Computed values

| Formula | Space group | Case | Theory | Remark | Calculated E_g [eV] | expt. |
|---|---|---|---|---|---|---|
| RuNi8 | I4/mmm | (101) surface, 12.7 Å film | HSE06 | - | 0.00 | - |
| Ti2CuAlPt | Amm2 | - | r2SCAN | - | 0.00 | - |
| VMn5Ga4 | P4/mmm | (110) surface, 8.0 Å film | WC | doubtful | 0.00 | - |
| HfCo6Ga5(010) | Cmmm | t_film = 6.1 Å | r2SCAN | doubtful | 0.00 | - |
| ordered Sn0.5Ge0.25Si0.25(110) | I-42d | film thickness: 4.3 Å, termination: H | rev-vdW-DF2 | - | 1.75 | - |
| Hf3Pd2NiGaAl2(010) | Amm2 | t_film = 12.2 Å | HSE06 | - | 0.00 | - |
| WAlO4 | C2/m | - | HSE03 | - | 2.09 | - |
| Cs4IrO4 | C2/m | (010) surface, 6.7 Å film | HSE06 | - | 1.51 | - |
| RbAuBr4 | P21/c | - | PBEsol | - | 1.46 | - |
| Zr3Ru2NiGa3(10-10) | P-62m | t_film = 6.1 Å | HSE06 | - | 0.00 | - |
| Cs2PdBi2(010) | Cmcm | t_film = 7.6 Å | HSE12 | - | 1.17 | - |
| Cd2ZnSSe2 | Cmc21 | - | HISS | - | 2.38 | - |
| Ti3Rh3Pt3CuPd2 | P-1 | - | HSE06 | - | 0.00 | - |
| La2PtN2(001) | I4/mmm | t_film = 12.6 Å | HSE06 | - | 0.21 | - |
| orthorhombic SiAs2 | - | nanosheet, number of layers: 1 | GW (G0W0 from r2SCAN) | - | 2.60 | - |
| In4GaN5 | I4/m | - | PBEsol | - | 0.18 | Ga0.2In0.8N (alloy, P63mc): band gap 0.98 eV (film, 10 K, photoluminescence) |
| ordered Al0.25Ga0.75P0.5Sb0.5 | Pm | - | HSE06 | - | 0.64 | - |
| Sr2ScSbO6 | - | (010) film, about 11 Å thick, with S for the outermost O | HISS+SOC | - | 2.61 | - |
| TiV2Mn | Immm | - | vdW-DF | - | 0.00 | - |
| Co3Ni(100) | Pmmn | t_film = 7.9 Å | HSE12s | - | 0.00 | - |
| HNiOCl | R3m | (010) surface, 9.7 Å film | PBEsol+DMFT | - | 4.86 | - |
| ordered SbGaS0.5Se2.5 | Cm | - | r2SCAN+D3(BJ) | - | 0.32 | - |
| Cs2RuO2Cl4 | I4/mmm | (100) surface, 10.9 Å film | HISS+SOC | - | 3.54 | - |
| BaAu5(10-10) | P6/mmm | t_film = 4.0 Å | HISS | - | 0.00 | bulk BaAu5 (P6/mmm): band gap 0 eV (a metal, no gap) |
| Pd6AuZn2(001) | Fmmm | t_film = 12.0 Å | HSE06 | - | 0.00 | - |
| AgCdInSe3(010) | Cm | t_film = 8.5 Å | HSE06 | - | 1.97 | - |
| La4AgIn(110) | P4/mmm | t_film = 5.5 Å | HSEsol | - | 0.00 | - |
| ordered Zr2CTe0.5Se0.5(11-20) | P-6m2 | t_film = 3.5 Å | HSEsol | - | 0.00 | - |
| Pb4SnS3Se2(010) | Cm | t_film = 6.3 Å | HSE06 | - | 1.01 | - |
| Ga2S2Te | Cc | (010) surface, 6.9 Å film | HSE06 | - | 1.98 | - |
| Ag3Zn3In | P63/m | (0001) surface, 9.3 Å film | HSE12s | - | 0.00 | - |
| ordered Ba0.5Sr0.5Cd | R3m | - | HISS | - | 0.00 | - |